{"formula": "AlBN2", "sg": "P3m1", "xc": "DFT-PBE", "remark": "without LO-TO splitting", "maximum zone-center phonon frequency (no LO-TO splitting) [1/cm]": 1004}
{"formula": "ordered Ga0.5Al0.5As0.5Sb0.5", "sg": "Pmm2", "xc": "MACE-MPA-0 (machine-learned potential)", "remark": "without LO-TO splitting", "maximum zone-center phonon frequency (no LO-TO splitting) [1/cm]": 307}
{"formula": "SrPbHf2O6", "sg": "P4/mmm", "xc": "MACE-MPA-0 (machine-learned potential)", "remark": "without LO-TO splitting", "maximum zone-center phonon frequency (no LO-TO splitting) [1/cm]": 769}
{"formula": "ZrSnS4", "case": "two-dimensional structure, uniaxial ΔL/L0 = +0.8% along the in-plane direction orthogonal to a shortest lattice vector", "xc": "rev-vdW-DF2", "remark": "without LO-TO splitting", "maximum zone-center phonon frequency (no LO-TO splitting) [1/cm]": 337}
{"formula": "Zr3Co3Ge2Si", "sg": "P-6", "xc": "SevenNet-0 (machine-learned potential)", "remark": "without LO-TO splitting", "maximum zone-center phonon frequency (no LO-TO splitting) [1/cm]": 319}
{"formula": "cubic zinc monosulfide", "case": "uniaxial [001] strain of -1.6%", "xc": "Stillinger-Weber (force field)", "remark": "without LO-TO splitting", "maximum zone-center phonon frequency (no LO-TO splitting) [1/cm]": 476, "experiment": "unstrained ZnS (F-43m): highest zone-centre phonon = 278 cm⁻¹ (at 16 K, by Raman scattering)"}
{"formula": "hexagonal-diamond germanium", "case": "uniaxial [11-20] strain of -0.5%", "xc": "DFT-PBEsol", "remark": "without LO-TO splitting", "maximum zone-center phonon frequency (no LO-TO splitting) [1/cm]": 291, "experiment": "unstrained Ge (4-layer polytype, P63/mmc): highest zone-centre phonon = 299 cm⁻¹ (powder, Raman)"}
{"formula": "Sn4TaGe3", "sg": "P3m1", "xc": "SevenNet-l3i5 (machine-learned potential)", "remark": "without LO-TO splitting", "maximum zone-center phonon frequency (no LO-TO splitting) [1/cm]": 225}
{"formula": "ordered LiTa0.5Nb0.5O3", "sg": "P4/mmm", "xc": "MACE-MPA-0 (machine-learned potential)", "remark": "without LO-TO splitting", "maximum zone-center phonon frequency (no LO-TO splitting) [1/cm]": 895}
{"formula": "2H-carborundum", "sg": "P63mc", "case": "biaxially strained by +1.5% in the (0001) plane, cell otherwise fixed", "xc": "non-SCC DFTB (tight binding)", "remark": "without LO-TO splitting", "maximum zone-center phonon frequency (no LO-TO splitting) [1/cm]": 746, "experiment": "unstrained SiC (3C (zinc blende), F-43m): highest zone-centre phonon = 797.5 cm⁻¹ (292 K, FTIR reflectance)"}
{"formula": "GaAs (gallium monoarsenide)", "case": "-2% isotropic strain within the (001) plane", "xc": "DFT-PBEsol", "remark": "without LO-TO splitting", "maximum zone-center phonon frequency (no LO-TO splitting) [1/cm]": 273, "experiment": "unstrained GaAs (F-43m): highest zone-centre phonon = 269 cm⁻¹ (far-infrared ellipsometry)"}
{"formula": "tetragonal WO3", "sg": "P4/ncc", "case": "at 8 GPa", "xc": "DFT-PBEsol", "remark": "without LO-TO splitting", "maximum zone-center phonon frequency (no LO-TO splitting) [1/cm]": 1089}
{"formula": "zinc blende titanium(IV) carbide", "sg": "F-43m", "xc": "DFT-PBEsol", "remark": "without LO-TO splitting", "maximum zone-center phonon frequency (no LO-TO splitting) [1/cm]": 563}
{"formula": "ordered Sn0.25Ge0.75Te", "sg": "R-3m", "xc": "DFT-PBE", "remark": "without LO-TO splitting", "maximum zone-center phonon frequency (no LO-TO splitting) [1/cm]": 152}
{"formula": "In3Cu5O4", "sg": "Cm", "xc": "MACE-MPA-0 (machine-learned potential)", "remark": "without LO-TO splitting", "maximum zone-center phonon frequency (no LO-TO splitting) [1/cm]": 626}
{"formula": "HfRh3", "sg": "Pm-3m", "case": "pressure: 20 GPa", "xc": "DFT-PBEsol", "remark": "without LO-TO splitting", "maximum zone-center phonon frequency (no LO-TO splitting) [1/cm]": 251}
{"formula": "Ni3Cu3In2", "sg": "R-3m", "xc": "DFT-PBE", "remark": "without LO-TO splitting", "maximum zone-center phonon frequency (no LO-TO splitting) [1/cm]": 214}
{"formula": "cubic strontium titanium trioxide", "sg": "Pm-3m", "case": "+1.5% axial strain along [001] at fixed cross-section", "xc": "DFT-PBE", "remark": "without LO-TO splitting", "maximum zone-center phonon frequency (no LO-TO splitting) [1/cm]": 501, "experiment": "unstrained SrTiO3 (cubic perovskite, Pm-3m): highest zone-centre phonon = 544 cm⁻¹ (single crystal, 300 K, infrared ellipsometry)"}
{"formula": "ordered AlAs0.75P0.25", "sg": "P-43m", "xc": "GFN1-xTB (tight binding)", "remark": "without LO-TO splitting", "maximum zone-center phonon frequency (no LO-TO splitting) [1/cm]": 387}
{"formula": "2H-TaS2", "sg": "P63/mmc", "case": "at 1.5 GPa", "xc": "optB88-vdW", "remark": "without LO-TO splitting", "maximum zone-center phonon frequency (no LO-TO splitting) [1/cm]": 406, "experiment": "TaS2 (2H, P63/mmc) at ambient pressure: highest zone-centre phonon = 404 cm⁻¹ (single crystal, 300 K, Raman spectroscopy)"}
{"formula": "zinc blende mercury(II) telluride", "xc": "CHGNet 0.3.0 (machine-learned potential)", "remark": "without LO-TO splitting", "maximum zone-center phonon frequency (no LO-TO splitting) [1/cm]": 68, "experiment": "HgTe (zinc blende, F-43m): highest zone-centre phonon = 116 cm⁻¹ (film, 1.5 K, resonant Raman scattering)"}
{"formula": "MnP-type NiSi", "sg": "Pnma", "xc": "DFT-PBEsol", "remark": "without LO-TO splitting", "maximum zone-center phonon frequency (no LO-TO splitting) [1/cm]": 410, "experiment": "NiSi (Pnma): highest zone-centre phonon = 398 cm⁻¹ (film, Raman scattering at room temperature)"}
{"formula": "SrMgCl4", "sg": "Cmc21", "xc": "SevenNet-0 (machine-learned potential)", "remark": "without LO-TO splitting", "maximum zone-center phonon frequency (no LO-TO splitting) [1/cm]": 293}
{"formula": "SiSeH2", "sg": "P4/mmm", "xc": "rev-vdW-DF2", "remark": "without LO-TO splitting", "maximum zone-center phonon frequency (no LO-TO splitting) [1/cm]": 1359}